Cu2SiS3 (space group Cmc2_1), +1.5% equibiaxial strain in (010) by PBEsol => static ε_r 11.1
Ba3Hf2S7 (space group I4/mmm) by PET-OMat-S (machine-learned potential) => formation energy from the elements -1.89 eV atom⁻¹
In3AlO6 (space group P-6m2), +0.8% uniaxial strain along [11-20] by HSE06 => calculated band-gap energy 2.77 eV
ZrTa2Hf3 (space group P4/mmm) by SevenNet-0 (machine-learned potential) (remark: without LO-TO splitting) => ω_max(Γ) 101 cm^-1
PtRh2Cu (space group Cmmm) by PBEsol => calculated band-gap energy 0.00 eV
NaInS2 (space group I-42d) by evGW0@r2SCAN => calculated band-gap energy 3.82 eV [measured: NaInS2 (R-3m): band gap 2.3 eV]
SrCu2Ga (space group C2/m) by HSE06 => lowest zone-centre optic mode frequency (negative when imaginary) 67.96 cm^-1
LiAgLuBiTe4 (space group P2/m) by MS2 (remark: doubtful: it includes the strain energy of another functional's geometry) => formation energy from the elements -0.69 eV atom⁻¹
ZrTi2Ni3Si3 (space group P3m1) by LC-ωPBE => calculated band-gap energy 4.95 eV
Sn3Pb5O12 (space group P1) by mBEEF (remark: doubtful: it includes the strain energy of another functional's geometry) => formation energy from the elements -1.33 eV atom⁻¹
Cd3Mg2Se2Te3 (space group R3m) by PBEsol => CBM effective mass 0.09 m_0
SrMg5Sb4 (space group P-3m1) by LDA => formation energy from the elements -0.60 eV atom⁻¹
WAlO4 (space group Cmmm), +2.4% biaxial strain in the (010) plane by rSCAN => mean atomic volume 10.2 A^3/atom [measured: unstrained WAlO4 (C2/m): volume 9.78 Å³/atom (diffraction)]
AgCuO2 (space group Pmna) by MACE-MPA-0 (machine-learned potential) => formation energy from the elements -0.48 eV atom⁻¹
CsRbO2 (space group C2221) by PBEsol => formation energy from the elements -1.07 eV atom⁻¹
Ba3Sc2Cu2O5S2 (space group I4/mmm) by MACE-MPA-0 (machine-learned potential) => modulus of rigidity (Hill average) 41.35 GPa, VRH-averaged elastic modulus E 106.2 GPa, single-crystal elastic constant C11 147.3 GPa, single-crystal elastic constant C12 84.40 GPa, single-crystal elastic constant C13 53.27 GPa, single-crystal elastic constant C33 93.67 GPa
Ba2BeAs2 (space group Cmc2_1) by HSEsol => mean atomic volume 29.7 A^3/atom
MgCdHg2Se4 (space group I-42m), ε_[100] = -0.8%, uniaxial by HSE06 => mean atomic volume 28.5 A^3/atom
BaCaCu2Ga2 (space group P-3m1) by r2SCAN+D3(BJ)+SOC => DOS within ~0.2 eV of E_F 0.771 states/eV per atom
NbV4Ge (space group Cmmm) by OFR2 => DOS within ~0.4 eV of E_F 1.001 states/eV per atom
Pb3SnSe4 (space group R-3m), -3% biaxial strain in the (0001) plane by r2SCAN => lowest zone-centre optic mode frequency (negative when imaginary) -29.53 cm^-1
CuScW2O8 (space group C2/c) by HSE06 => calculated band-gap energy 2.27 eV
CuAl4Si (space group R-3m) by revTPSS (remark: doubtful: it includes the strain energy of another functional's geometry) => formation energy from the elements 0.01 eV atom⁻¹
H3SBr (space group R3m), ε_[1-100] = +1.5%, uniaxial by HSE06+BSE => binding energy of the lowest Q = 0 exciton 0.783 eV, E_opt (first bright exciton) 4.922 eV, BSE refractive index at 589 nm 2.199